Computed values

| Formula | Space group | Case | Functional | Remark | Result | experimental value |
|---|---|---|---|---|---|---|
| Bi1 Ca4 Cl1 Se2 | I4/mmm | - | r2SCAN meta-GGA | - | volume 28 Å³ per atom | - |
| Al1 La1 O6 P2 | R-3m | at 10 GPa | r2SCAN meta-GGA | - | volume 11 Å³ per atom | - |
| tetragonal spinel Zn₂TiO₄ | - | - | HSE06 hybrid DFT | - | theoretical band gap 4.2 eV | Zn2TiO4 (cubic inverse spinel, Fd-3m): optical gap = 3.56 eV (direct Tauc plot, phase assigned within multiphase powder, diffuse reflectance Tauc plot) |
| Zr4Ni4LiAg | P4/mnc | - | PET-OMat-S (machine-learned potential) | - | energy of formation -0.3 eV per atom | - |
| Ag1 Al1 F6 | R-3 | -3% uniaxial strain along [0001] | DFT (PBEsol) | - | volume 12 Å³ per atom | - |
| Cu2 Hg1 Pb1 S3 Se1 | P1 | P1 order with 67% unlike pairs | HSE06 hybrid DFT | - | density of states within about 0.4 eV of the Fermi level 0.164 states/eV per atom | - |
| delta′-NbN | P63/mmc | -1.5% uniaxial strain along [11-20] | DFT (PBEsol) | - | volume 10 Å³ per atom | unstrained NbN (P63/mmc): volume = 10.55 Å³/atom (diffraction) |
| As1 Fe1 Nb1 | P-62m | - | HSE06 hybrid DFT | not the ground state | net moment 0.9 μB per atom | - |
| Si1 Ti1 | P4/mmm | - | SCAN | doubtful | mean Fermi velocity 4.999 10⁵ m/s | - |
| Hf5 Ta1 | P-62m | - | WC | doubtful: it includes the strain energy of another functional's geometry | energy of formation 0.1 eV per atom | - |
| MnNi2Al3 | P4/mmm | - | WC | - | density of states within about 0.4 eV of the Fermi level 0.460 states/eV per atom; largest spin moment on one atom 2.251 μB | - |
| FePdSb | P4/nmm | spins up-up-down-down | DFT (PBEsol) | - | theoretical band gap 0.0 eV | - |
| YNiGeSi | Cmcm | - | r2SCAN-L | doubtful: it includes the strain energy of another functional's geometry | energy of formation -0.8 eV per atom | - |
| Al1 Ba1 Cu2 | R-3m | - | DFT (PBEsol) | - | elastic constant C13 20.28 GPa; elastic constant C33 82.90 GPa; elastic constant C44 9.14 GPa; Poisson's ratio (Hill average) 0.314 | - |
| SnGeSSe | P21/m | - | B3LYP | - | theoretical smallest direct gap 2.155 eV | - |
| Ge3Si3N8 | C2 | on the lattice of Sn3Si3N8 | GLLB-SC | doubtful | hole mass (harmonic mean over directions) 1.700 m_e | - |